Task: estimate the SCAN result for ZrS2 (P21/m).
Answer: cell volume per atom 20.4 Å3/atom

Q: What does r²SCAN give for monoclinic LuSe2 (C2/m)?
A: The cell volume per atom is 25.2 Å3/atom.

Q: What does PET-OMAD-S (machine-learned potential) give for cubic K2YRuO6 (Fm-3m)?
A: The cell volume per atom is 13.7 Å3/atom.

Task: estimate the TM result for trigonal CsYHgF6 (P312) (-1% uniaxial strain along [0001]).
Answer: cell volume per atom 21.7 Å3/atom

Task: estimate the HSEsol+SOC result for monoclinic HfNiSi4 (C2/m).
Answer: cell volume per atom 15.0 Å3/atom

Q: What does r2SCAN+D3(BJ) give for orthorhombic VNO2F6 (Cmmm) (at 1 GPa)?
A: The cell volume per atom is 11.7 Å3/atom.

Q: What does r²SCAN give for trigonal SrInGa (P3m1) (remark: doubtful: it relaxed to a cell whose proportions differ from the given one's by over 8%)?
A: The cell volume per atom is 29.1 Å3/atom.

Task: estimate the PET-OMat-S (machine-learned potential) result for PtB (Cmcm).
Answer: cell volume per atom 11.0 Å3/atom
As measured, PtB (P63/mmc) has a volume of 9.91 Å³/atom (diffraction).